Simulation summary

r²SCAN gives MgLa₃LiO₆ [R3̄c, rhombohedral] a calculated least direct gap of 3.83 eV.
r²SCAN gives Rh₂CuAg₃O₆ [C2/m, monoclinic] a volume of 12.4 Å³ per atom.
PBEsol gives Zr₃NaO₂N₂ [R3̄m, rhombohedral] a density of 6.18 g/cm³, an energy above competing phases of 21 meV/atom and a states at Fermi level of 0.30 per eV per atom.
r²SCAN predicts that Ba₃O₆S [Cmc2₁, orthorhombic] has a net magnetic moment of 0.00 μB per atom.
r²SCAN+D4 predicts that BiLaOS₂ (010) [Pmn2₁, orthorhombic] has an ionization potential of 5.37 eV.
Measurements on YInO3 (P63cm) find a volume of 13.86 Å³/atom (diffraction). r²SCANh gives yttrium indium oxide [Pnma, orthorhombic] a volume of 12.8 Å³ per atom.
band alignment in G0W0 (on r²SCAN's bands) gives TlGeAsO₆ (112̄2) [P312, trigonal] (remark: about 0.8 eV more on a face of like energy) an ionisation energy by G0W0 of 8.60 eV and an electron affinity by G0W0 at the most stable face of 5.92 eV.
r²SCAN+rVV10 gives GaTi₄Hf₂CsSi₉Te₂ [P4̄m2, tetragonal] a bulk modulus of 98 GPa.
r²SCAN+rVV10 predicts that TcCd₈Hg₂MgS₁₂ [P1, triclinic] has a formation energy of -0.65 eV per atom.
r²SCAN predicts that HfY₂Sr₂CO₂N₂ [I4/mmm, tetragonal] has a volume of 15.1 Å³ per atom.
r²SCAN+rVV10 gives RbAgHfTe2S [P21/m] (elements: metals) an energy of the cheapest swap of two unlike atoms of 1.90 eV.
r²SCAN gives Al₂Zn₂BaN₄ [P4/m, tetragonal] a formation energy of -0.90 eV per atom.
RPA, on RPBE's structures predicts that the (01-12) surface of Sc4Ti3WN8 [R-3m] (sites: 2) has an adsorption energy of CO in the RPA of -1.08 eV.
r²SCAN gives FeSiN₂ [Pna2₁, orthorhombic] a net magnetic moment of 0.00 μB per atom.
r²SCAN+rVV10 gives Pb₂K₂Te₃ [I2₁3, cubic] a net magnetic moment of 0.00 μB per atom.
r²SCAN predicts that Li5Zn2N3 [R-3m] (gap: HSE06, wavelength: 589, thickness: 500) has a calculated Kane energy of the transition across the least direct gap of 0.00 eV.
HSE06 gives Be₃TeSe₂ [Imm2, orthorhombic] a calculated least direct gap of 2.81 eV.
r²SCAN gives Ni₄ScSi (101) [Cccm, orthorhombic] (NSP calculation) a work function of 4.45 eV.
r²SCAN gives AlCo₂Nd [Pmma, orthorhombic] a formation energy of -0.23 eV per atom.
PBEsol predicts that W₃Ta [C2/m, monoclinic] has a volume of 16.1 Å³ per atom.
In the lab, Si (Cmcm) shows a bulk modulus of 91 GPa (powder, synchrotron X-ray diffraction in a diamond anvil cell). r²SCAN gives open-framework Si (Si24) [Cmcm] a bulk modulus of 84 GPa.
r²SCAN gives Al₄MgSb₅ [I4̄, tetragonal] a formation energy of -0.22 eV per atom.
r²SCAN predicts that Rh₃Mn₂Sb [P3̄m1, trigonal] has a bulk modulus of 185 GPa.
r²SCAN, averaged at 300 K, over all directions predicts that HfPbSrGeO₆ [F4̄3m, cubic] has a mean hole mass of 1.32 mₑ.